Computed values

[TPSS] AlBN2, 2D sheet (remark: doubtful: the cell and its end members may not have kept one structure): mixing enthalpy ΔH_mix with respect to BN and AlN in the same 2D structure = 289.5 meV atom⁻¹
[PBE] FeB-type TiSi (Pnma), (001) surface, 9.9 Å film: electron work function = 4.08 eV
[PBE+D3(BJ)] α-ZrNI (Pmmn): CBM effective mass = 0.41 m0
[PBEsol] BaI2 (P-62m), Te substituting for I (11-fold site), 8.33% Te: cell length a = 9.133 Å, cell parameter along the c axis = 5.011 Å, mean dopant-site bond length (CN = 11) = 3.931 Å, ΔV_atom/V_atom = -0.304 %
[PBEsol] Ge, (001) surface plane, 8.6 Å film, hydrogen-capped: IP = 4.82 eV
[PET-OMat-S (machine-learned potential)] monoclinic Mg2HgZn2Te5 (Cm, no. 8), neutral vacancy on the tellurium sublattice (site 4 of 5), 30-atom cell, from the pure elements: formation energy = 2.80 eV
[r2SCAN] TiGa3, (100) thin film, about 8 Å thick: density of states within about 0.2 eV of the Fermi energy = 0.648 states/eV per atom
[PBE] M'-YTaO4 (P2/c), N substituting for O (3-fold site), 3.12% N: calculated maximum bandgap in the neighbourhood of the Fermi energy = 2.730 eV, calculated occupied-unoccupied gap = 0.812 eV; vs measured: undoped YTaO4 (P2/c): band gap = 5.1 eV (powder, absorption edge and luminescence excitation)
[PBE+D3(BJ)] rhombohedral VHfTaSe6 (R3, no. 146), 2D sheet, 2 layers: density of states within about 0.2 eV of the Fermi energy = 0.454 states/eV per atom, near-E_F spin polarization = 40.78 %, largest single-site spin moment (m_max) = 1.476 μB
[PBEsol] monoclinic NiWO4 (P2/c, no. 13), (001) surface plane, 4.9 Å film: largest single-site spin moment (m_max) = 1.512 μB
[rigid-ion Morse (force field)] rhombohedral Ti3SnO8 (R-3, no. 148): V/N = 10.2 Å³ per atom
[r2SCAN] trigonal Al6PN2As3 (P31m, no. 157), neutral vacancy on the nitrogen sublattice, 36-atom cell: calculated occupied-unoccupied gap = 0.000 eV